Simulation summary

According to MACE-MPA-0 (machine-learned potential), zinc-blende Si0.5Ge0.5 has a volume of 21.7 Å³/atom.

At the PET-OMat-S (machine-learned potential) level, ordered Si0.25Ge0.75 (space group No. 115) shows a volume of 22.9 Å³/atom.

When Si (Fd-3m) is measured, the volume is 20.02 Å³/atom (diffraction). According to r²SCAN+rVV10, bct Si (space group No. 139) has a volume of 21.2 Å³/atom.

At the PW91 level, ordered GaP0.5Sb0.5 (space group No. 26) shows a volume of 25.2 Å³/atom.

According to DFT (LDA), Ta2GaAg5 (space group No. 115) has a volume of 16.0 Å³/atom.

At the DFT-PBEsol level, KTiSn2O6 (space group No. 38) shows a volume of 19.4 Å³/atom.

According to DFT-PBEsol, ScInGa4Al6N12 (space group P1) (remark: doubtful: it relaxed to a cell whose proportions differ from the given one's by over 8%) has a volume of 11.4 Å³/atom.

At the Stillinger-Weber (force field) level, Cd3ZnSeSTe2 (space group No. 8) shows a volume of 28.5 Å³/atom.

According to GFN1-xTB (tight binding), Al3GaPAs2Sb (space group No. 8) has a volume of 22.9 Å³/atom.

At the PET-OMat-S (machine-learned potential) level, Ti3MoCN (space group No. 44) shows a volume of 12.9 Å³/atom.

At the DFT-PBEsol level, Ag2MgC2O6 (space group No. 2) shows a volume of 10.9 Å³/atom.

At the DFT-PBEsol level, AgAu (space group No. 123) shows a volume of 16.7 Å³/atom.

At the PBE+D3(BJ) level, ReSSe (space group No. 2) shows a volume of 18.9 Å³/atom.

At the PBE+D3(BJ) level, YTaS6 (space group No. 6) shows a volume of 20.2 Å³/atom.

At the DFT-r2SCAN level, SnSi2Ge3 (space group No. 119) shows a volume of 23.6 Å³/atom.

At the DFT-PBE level, W2MoSi6 (space group No. 71) shows a volume of 13.6 Å³/atom.

According to DFT-PBE, LiInNb2N4 (space group F222) has a volume of 11.0 Å³/atom.

At the PET-OMat-S+D3(BJ) (machine-learned potential) level, InSe (space group No. 160) shows a volume of 29.3 Å³/atom.

At the DFT-r2SCAN level, Lu2TaNbO8 (space group No. 3) shows a volume of 11.9 Å³/atom.

At the DFT-PBE level, CuAu-ordered In0.5Ga0.5Sb shows a volume of 33.2 Å³/atom.

According to GFN1-xTB (tight binding), GeSi2N4 (space group P21/m) has a volume of 11.8 Å³/atom.

When AlSb (F-43m) is measured, the volume is 28.86 Å³/atom (diffraction). According to PBE+D3, zinc-blende AlSb has a volume of 29.7 Å³/atom.

At the DFT-PBEsol level, Ti2Pt2SnPb (space group No. 115) shows a volume of 19.9 Å³/atom.

According to EAM (force field), FeCo4 (space group No. 139) has a volume of 11.2 Å³/atom.

According to PET-OMAD-S (machine-learned potential), ordered RuGe0.5Si0.5 (space group No. 31) has a volume of 13.8 Å³/atom.

At the MACE-MPA-0 (machine-learned potential) level, MgGeTi2O6 (space group No. 146) shows a volume of 11.4 Å³/atom.

At the DFT-PBE level, In3AsSb2 (space group No. 119) shows a volume of 34.2 Å³/atom.

According to DFT-r2SCAN, CaCuP (space group P63/mmc) has a volume of 18.4 Å³/atom.

Measurements on NaC (Immm) find a volume of 18.05 Å³/atom (diffraction). According to DFT-PBE, NaC (space group No. 71) has a volume of 18.1 Å³/atom.

When Hg2GeSe4 (I-4) is measured, the volume is 25.87 Å³/atom (150 K, diffraction). According to PET-OMAD-S (machine-learned potential), Hg2GeSe4 (space group No. 5) has a volume of 26.0 Å³/atom.

According to PET-MAD-S 1.6 (machine-learned potential), ordered Sn0.25Si0.25Ge0.5 (space group No. 24) has a volume of 25.0 Å³/atom.

According to DFT-PBEsol, V2TaNbO8 (space group No. 44) has a volume of 10.8 Å³/atom.